First-principles data

We ran CHGNet 0.3.0 (machine-learned potential) on YNiCuZn (space group R3m) (+1% uniaxial strain along [11-20]) and found that its average volume per atom is 17.2 Å³ per atom. We ran DFT-r2SCAN on HgTe (space group P3221) (-2.4% uniaxial strain along [0001]) and found that its average volume per atom is 32.5 Å³ per atom. Experimentally, unstrained HgTe (F-43m) has a volume of 33.50 Å³/atom (diffraction). We ran r2SCAN+D3(BJ) on C4H6N2Te2Ge (space group Pmmn) (at 2 GPa) and found that its maximum first-shell bond length around germanium is 1.918 Å and its ΔV/V$_0$ is -15.81 %. We ran LAK on ZrIn$_2$I$_6$ (space group R$\bar{3}$) (remark: doubtful) and found that its hole effective mass (harmonic mean over directions) is 0.724 m_0. We ran DFT-HSE06 on Si3C2Sn (space group P3m1) (+1.5% biaxial strain in the (0001) plane) and found that its theoretical band-gap energy is 0.00 eV. When Ca5Pb4Al (space group P4/mmm) is calculated with WC, the density of states N(E) averaged over approximately E$_F$ ± 0.2 eV is 0.415 states/eV per atom. When Pt$_2$WMoNbSi$_6$ (space group P1) (P1 chemical order, 100% hetero-pairs) is calculated with optB88-vdW (remark: doubtful: it includes the strain energy of another functional's geometry), the formation energy is -0.14 eV atom⁻¹. We ran PET-OMat-S (machine-learned potential) on Fe$_{12}$Si$_5$ (space group R32) and found that its bulk modulus is 160 GPa.